[DFT (PBEsol)] layered α-lithium aluminium oxide: conduction-band effective mass = 0.52 m_e
[AM05] Sn2ZnSeTe2 [P3m1]: mean atomic volume = 27 Å³ per atom
[DFT (LDA)] Ag3Sb [Pm-3m, #221], at 5 GPa: calculated VBM–CBM gap = 0.0 eV; vs expt.: Ag3Sb (phase not stated) at ambient pressure: band gap 0 eV (metallic, no gap)
[GW (G0W0 from PBE)] cadmium difluoride [P42/mnm, #136]: calculated VBM–CBM gap = 5.5 eV; vs expt.: CdF2 (Fm-3m): band gap 8.0 eV (approximate value)
[r2SCAN+SOC] Ta3Nb2VN6 [P3, #143]: near-Fermi-level density of states (DOS, window half-width ≈ 0.4 eV) = 0.138 states/eV per atom
[HSE06@PBE] ordered Ge1.5Si1.5N4 [C2, #5], +1.2% uniaxial strain along [100]: calculated VBM–CBM gap = 4.2 eV
[DFT (PBE)] high quartz (silicon(IV) oxide), +2.4% biaxial strain in the (0001) plane: a-axis lattice constant = 5.230 Å, length of lattice vector c = 5.425 Å, calculated density = 2.329 g/cc, average distance from each atom to its closest neighbor = 1.630 Å, minimum distance from O to its nearest neighbors = 1.630 Å, longest center-to-vertex distance in the O coordination polyhedron = 1.630 Å; vs expt.: unstrained SiO2 (high quartz (hexagonal), P6222): a = 5.01, c = 5.47 Å (high-temperature form); unstrained SiO2 (β-quartz, P6222): density 2.53 g/cm³ (high-temperature form)
[rSCAN] rubidium chloride [Pm-3m, #221], -1.2% biaxial strain in the (110) plane: mean atomic volume = 30 Å³ per atom; vs expt.: unstrained RbCl (Fm-3m): volume 35.60 Å³/atom (diffraction)
[DFT (PBE)] ordered Mg0.125Zn0.875O [Pm, #6], +0.8% biaxial strain in the (010) plane: longest center-to-vertex distance in the O coordination polyhedron = 2.022 Å, strain perpendicular to the (010) plane = -0.813 %
[MACE-MPA-0 (machine-learned potential)] Pb3Sn2TiO9 [Pm], +1.6% biaxial strain in the (001) plane: energy difference ΔE with respect to the unstrained lattice = 3.692 meV/atom, mean in-plane normal stress in the tension-positive convention = 2.577 GPa
[SevenNet-l3i5 (machine-learned potential)] Sn5Ge4Si [R3m]: lowest zone-center optical phonon frequency (negative if imaginary) = 25.55 cm⁻¹
[DFT (PBEsol)] GePb3C3Sn [Pmm2, #25], -0.75% uniaxial strain along [100]: near-Fermi-level density of states (DOS, window half-width ≈ 0.2 eV) = 0.193 states/eV per atom
[DFT (PBEsol)] L12 Pd3Fe [Pm-3m]: near-Fermi-level density of states (DOS, window half-width ≈ 0.2 eV) = 0.915 states/eV per atom, degree of spin polarisation around EF = -49.36 %, G_Hill = 76.75 GPa, Hill-averaged Young's modulus = 204.1 GPa, C11 = 262.5 GPa, C12 = 168.1 GPa; vs expt.: C11 206 GPa (L12 ordered (Cu3Au type), 80 K)
[GW (G0W0 from PBE)] aluminium thiophosphate [P-42c, #112]: calculated Eg (direct) = 4.427 eV
[DFT (PBE)] nickel disilicide [Fm-3m, #225], -2.25% uniaxial strain along [110], other dimensions held: average distance from each atom to its closest neighbor = 2.332 Å, minimum distance from Si to its nearest neighbors = 2.332 Å, longest center-to-vertex distance in the Si coordination polyhedron = 2.347 Å
[DFT (PBE)] PtCoO2 delafossite: average Fermi velocity = 6.880 10⁵ m/s
[DFT (PBEsol)] Pb2In2O5 [Ima2, #46]: direction-averaged hole mass mh (harmonic mean) = 1.169 m_e
[DFT (PBEsol)] GaAl2Sb3 [Imm2, #44], +0.75% uniaxial strain along [010]: a-axis lattice constant = 4.354 Å, lattice constant b = 13.15 Å, length of lattice vector c = 6.121 Å, calculated density = 4.635 g/cc, average distance from each atom to its closest neighbor = 2.660 Å, minimum distance from Al to its nearest neighbors = 2.668 Å
[MS2] cubic perovskite CaFeO3 [Pm-3m]: near-Fermi-level density of states (DOS, window half-width ≈ 0.2 eV) = 0.214 states/eV per atom, degree of spin polarisation around EF = -34.32 %
[SevenNet-l3i5 (machine-learned potential)] GeSnO4 [Cmmm], +1.5% uniaxial strain along [010]: energy difference ΔE with respect to the unstrained lattice = 2.694 meV/atom, σ_uniaxial (tensile > 0) = 4.996 GPa
[vdW-DF-C09] Sr2TaO2S2 [Imm2]: near-Fermi-level density of states (DOS, window half-width ≈ 0.2 eV) = 0.375 states/eV per atom
[DFT (PBEsol)] Ca6BiSbN2 [Fm-3m, #225]: conduction-band effective mass = 0.13 m_e
[PBEsol+D3(BJ)] Na2LiF3 [P-3m1, #164], +2% biaxial strain in the (0001) plane, other dimensions held: calculated Eg (direct) = 6.615 eV
[DFT (LDA)] LiAu2N [P4/mmm, #123]: mean atomic volume = 17 Å³ per atom
[PET-MAD-S 1.6 (machine-learned potential)] PbCd2F6 [I4/mmm, #139]: compression modulus = 96 GPa
[rVV10] ScGe2SbS5 [P3m1, #156]: mean atomic volume = 22 Å³ per atom
[WC] RuPdNiSi6 [I4mm, #107]: near-Fermi-level density of states (DOS, window half-width ≈ 0.2 eV) = 0.300 states/eV per atom
[PET-OMat-S (machine-learned potential)] BaSb2 [P21/m, #11]: mean atomic volume = 36 Å³ per atom
[DFT (PBE)] TiTaCSi [R3m, #160], at 4.5 GPa: a-axis lattice constant = 3.053 Å, length of lattice vector c = 19.82 Å, calculated density = 8.374 g/cc, average distance from each atom to its closest neighbor = 2.274 Å, minimum distance from Si to its nearest neighbors = 2.733 Å, longest center-to-vertex distance in the Si coordination polyhedron = 3.053 Å
[PBE+D3(BJ)] Pd2Te2SeS [P3m1, #156], P3m1 order with 25% unlike pairs: near-Fermi-level density of states (DOS, window half-width ≈ 0.4 eV) = 0.467 states/eV per atom, E_rel (reference: P3m1 ordering, 50% unlike pairs) = 32.00 meV/atom
[DFT (PBEsol)] Ta3Hf3C2N [P3, #143]: formation enthalpy = -0.8 eV/atom
[CHGNet 0.3.0 (machine-learned potential)] Ti3O [P312, #149], +1% biaxial strain in the (0001) plane: mean atomic volume = 14 Å³ per atom; vs expt.: unstrained Ti3O (P-31c): volume 13.72 Å³/atom (diffraction)